## Bi2Fe2O7 (space group Fd-3m, #227)
r2SCAN+U results
μ_0M_s: 0.69 T
spin polarization at the Fermi level: 100 %

## Ag2P3O9 (space group P63/mcm, #193)
r2SCAN results
μ_0M_s: 0.063 T
spin polarization at the Fermi level: -96 %

## LiCo5S8 (space group F-43m, #216)
r2SCAN results
μ_0M_s: 0.11 T
spin polarization at the Fermi level: 85 %

## cubic Laves phase TaCo2
r2SCAN results
μ_0M_s: 0.95 T
spin polarization at the Fermi level: 28 %

## Sr4Ru4O11 (space group P1, #1)
r2SCAN results
μ_0M_s: 0.38 T
spin polarization at the Fermi level: -100 %

## Gd3RuO7 (space group Cmc21, #36)
r2SCAN results
μ_0M_s: 0.56 T

## Cr3IrN (space group Pm-3m)
r2SCAN results
μ_0M_s: 0.34 T
spin polarization at the Fermi level: 8 %

## AgVP2Se6 (space group P1, #1)
r2SCAN+rVV10 results
μ_0M_s: 0.099 T
measured: AgVP2Se6 (C2): saturation moment per atom 0.15 μB (isothermal magnetization)

## CsCl-type TiCo
r2SCAN results
μ_0M_s: 0.39 T
spin polarization at the Fermi level: 66 %

## EuI2 (space group Pnma)
r2SCAN+rVV10 results
μ_0M_s: 0.67 T

## AuIrF6 (space group P-1, #2)
r2SCAN+rVV10 results
μ_0M_s: 0.21 T

## Sc2In (space group P63/mmc, #194)
r2SCAN results
μ_0M_s: 0.16 T
spin polarization at the Fermi level: 81 %

## MgMnTi(PO4)3 (space group Cc, #9)
r2SCAN+U results
μ_0M_s: 0.22 T

## Cs2VS3 (space group Cmcm)
r2SCAN+rVV10 results
μ_0M_s: 0.065 T

## Ti3W (space group Fm-3m, #225)
r2SCAN results
μ_0M_s: 0.38 T
spin polarization at the Fermi level: 16 %

## Ti6Al2C (space group Fm-3m, #225)
r2SCAN results
μ_0M_s: 0.20 T
spin polarization at the Fermi level: -66 %

## Pu3Si2 (space group P21/c, #14)
r2SCAN results
μ_0M_s: 1.69 T
spin polarization at the Fermi level: 88 %

## ilmenite-type NiMnO3 (space group R-3, #148)
r2SCAN+U results
μ_0M_s: 0.25 T
measured: saturation magnetisation 0.126 T (ilmenite, 298 K)

## K3GdSi2O7 (space group P63/mcm, #193)
r2SCAN results
μ_0M_s: 0.40 T

## pyrochlore Lu2V2O7 (space group Fd-3m, #227)
r2SCAN+U results
μ_0M_s: 0.19 T
measured: saturation moment per atom 0.169 μB (pyrochlore, 4.2 K)

## Sc3VO6 (space group R-3)
r2SCAN+U results
μ_0M_s: 0.20 T

## orthorhombic Mn3V2O8
r2SCAN+U results
μ_0M_s: 0.38 T